According to r2SCAN+U, Cs₂Co₃F₁₂ (C2/m) (remark: the magnetic order is undecided) has a net moment of 0.06 μB per atom. According to vdW-DF-cx, Sn2RuBr6 (R-3) has a net moment of 0.00 μB per atom. At the GGA-PBE level, Mg₂PdIn (Fm3̄m) shows a net moment of 0.00 μB per atom. According to r²SCAN, Li₃Tc₃Ir₄Ag₂ (P6̄m2) has a net moment of 0.00 μB per atom. At the r2SCAN+rVV10 level, Si2O3Br2 (I41) shows a net moment of 0.00 μB per atom. At the r²SCAN level, Sc₃Ni₄Si₄ (Immm) shows a net moment of 0.00 μB per atom. According to r2SCAN+rVV10, Sr(OH)2 (P63mc) has a net moment of 0.00 μB per atom. According to GGA-PBE, BiCuS₂ (Pnma) has a net moment of 0.00 μB per atom. At the HSE level, elpasolite Rb2NaYF6 (Fm-3m) shows a net moment of 0.00 μB per atom. According to HSE, LiAlSe₂ (Pmc2₁) has a net moment of 0.00 μB per atom. At the r2SCAN+rVV10 level, GdTh₂As₂Te (P6₃/mmc) (remark: the magnetic order is undecided) shows a net moment of 0.00 μB per atom. At the GGA-PBE level, B2 CoGa (Pm3̄m) shows a net moment of 0.00 μB per atom. At the r2SCAN+rVV10 level, Li₂CuO₂ (P2₁/c) shows a net moment of 0.00 μB per atom. As measured, Li2CuO2 (Immm) has a saturation moment per atom of 0.198 μB (single crystal, in a saturating field, 1.45 K, pulsed-field magnetization to 60 T). At the r2SCAN+D4 level, (SOBr₂)(SO₂Cl₂) (P1) shows a net moment of 0.00 μB per atom. According to HSEsol, NaAlS₂ (I4/mcm) has a net moment of 0.00 μB per atom. At the r²SCAN level, Pt₂SeBr₂ (I4̄m2) shows a net moment of 0.00 μB per atom.